Calculated properties

| compound | space group | case | functional | remark | net moment [μB per atom] | experiment |
|---|---|---|---|---|---|---|
| LiLa2FeO6 | R-3 | +2.4% biaxial strain in the (0001) plane, other dimensions held | HSE06 | - | 0.30 | - |
| cubic Ni4TiSiO8 | No. 216 | on the lattice of Ni4TiGeO8 | mBJ | - | 0.57 | - |
| orthorhombic FeCoPtNi | No. 47 | - | optB88-vdW | - | 1.40 | FeCoPtNi (alloy, Fm-3m): saturation moment per atom 1.452 μB (50 K, isothermal magnetization) |
| tetragonal La4MnFe3Si4 | No. 115 | - | PBE | - | 0.21 | - |
| hexagonal Fe2SeS | No. 187 | on the lattice of Ti2SeS | PBE | - | 1.60 | - |
| CuCoPtNi | Pmmm | -1.5% biaxial strain in the (100) plane | LDA | - | 0.60 | - |
| rhombohedral Hf2FePt3 | No. 166 | - | LDA | - | 0.30 | - |
| FeAgGe4 | I4/mcm | - | PBE | - | 0.00 | - |
| orthorhombic WCoNi2 | No. 47 | - | LDA (VWN) | not the ground state | 0.00 | - |
| tetrataenite (FeNi) | - | at 10 GPa | PBEsol | - | 1.56 | Fe0.5Ni0.5 (alloy, Fm-3m) at ambient pressure: saturation moment per atom 1.69 μB (experimental value quoted from Swartzendruber et al.) |
| ThFe2H2 | P6/mmm | - | PBEsol | - | 0.47 | - |
| monoclinic Rb2Cu3VF10 | No. 12 | - | PBE+U | - | 0.25 | - |